KF (Fm3̄m), at 12 GPa by MS2 → calculated minimum direct band gap 7.895 eV; vs experiment: KF (rock salt, Fm-3m) at ambient pressure: band gap = 10.8 eV (mostly low-temperature values)
Ba₂TiTaO₆ (P4/mmm) by PBEsol → electronic density of states near the Fermi level (within about 0.2 eV) 0.215 states/eV per atom
BiBr₃, ultrathin sheet by PBE+D3 → calculated band gap E_g 3.0 eV
TiSnS₄ (P3̄m1) by r²SCAN (remark: doubtful: it includes the strain energy of another functional's geometry) → formation energy from the elements -1.0 eV/atom
Ga3N2As (P3m1), -0.5% biaxial strain in the (0001) plane by PET-OMat-S (machine-learned potential) → volume 15 Å3/atom
BaNi₂As₄ (Fddd) by PBE → unit-cell edge length a 5.720 angstrom, b-axis length 10.31 angstrom, c-axis lattice parameter 20.38 angstrom
IrCoNiAl3 (P4mm), on the lattice of IrPtNiAl3 by PBEsol → basal-plane ρλ 13.96 10⁻¹⁶ Ω m², (ρλ)_c 9.976 10⁻¹⁶ Ω m²
A-La₂O₃, uniaxial [11̄00] strain of -1.5% by PBEsol (remark: without LO-TO splitting) → highest Γ-point phonon frequency 440 cm⁻¹; vs experiment: unstrained La2O3 (P-3m1): highest zone-centre phonon = 408 cm⁻¹ (single crystal, Raman spectroscopy)
β-GaN, ε_biax = +2.4% in the (110) plane, all other strains zero by PET-OMat-S (machine-learned potential) → min. optical phonon freq. at Γ (imag. as negative) 465.2 cm⁻¹
ordered W₀.₅Mo₀.₅S₂ (P6̄m2), uniaxial [11̄00] strain of +2% by PBE+D3(BJ) → low-frequency dielectric constant 12
Sn2HfGeAs4 (Cm) by PBEsol → d_avg (As site to first-shell neighbours) 2.602 angstrom
VMnB₄ (Pmmm) by PBE → net magnetic moment μ 0.0 μB per atom